Task: estimate the SevenNet-l3i5 (machine-learned potential) result for BaCdAu₂Zn (No. 22).
Answer: volume 25.4 Å³ per atom

Q: What does HSE06+D3(BJ) give for ordered GaTe₀.₇₅Se₀.₂₅ (No. 156) (at 3 GPa)?
A: The calculated band gap is 0.55 eV.

In the lab, V2O5 (Pmmn) shows an optical gap of 2.08 eV (orthorhombic Pmmn, powder, 300 K, UV-vis diffuse reflectance).
Q: What does HSE06 give for α-V₂O₅ (No. 59)?
A: The calculated band gap is 3.42 eV.

Q: What does SevenNet-0 (machine-learned potential) give for Tl₃H₂F (No. 139)?
A: The E_form is -0.24 eV per atom.

Q: What does r2SCAN give for BeCdSe₂ (No. 8) (-1.5% biaxial strain in the (010) plane)?
A: The lowest Γ-point phonon frequency excluding acoustic modes (imaginary reported as negative) is 38.25 cm⁻¹, the ⟨ε∞⟩ is 6.142 and the orientationally averaged refractive index in the long-wavelength limit is 2.478.

Q: What does MS-PBEl give for Mg2CdHgSe4 (I-42m)?
A: The volume is 28.2 Å³ per atom.

Q: What does MACE-MPA-0 (machine-learned potential) give for ordered CaCuAs₀.₅Sb₀.₅ (No. 187) (+2.4% biaxial strain in the (10-10) plane) (remark: without LO-TO splitting)?
A: The maximum zone-center phonon frequency (no LO-TO splitting) is 210 cm⁻¹.

Q: What does HSE06 give for InGa3Ge4O14 (R-3m)?
A: The maximum phonon frequency at Γ (simulation cell) is 924.8 cm⁻¹.